Hf3Ir5B2 (P4/mbm): theory against experiment

Volume: calculated: PBEsol 14.2 Å³/atom; r²SCAN+rVV10 14.28 Å³/atom; r²SCAN 14.4 Å³/atom; PBE 14.63 Å³/atom | lab: 14.25 Å³/atom (diffraction)
Lattice constant c: calculated: r²SCAN 3.374 Å | lab: 3.307 Å (single crystal, single-crystal X-ray diffraction); 3.323 Å (diffraction)
Lattice constant a: calculated: r²SCAN 9.234 Å | lab: 9.264 Å (single crystal, single-crystal X-ray diffraction); 9.261 Å (diffraction)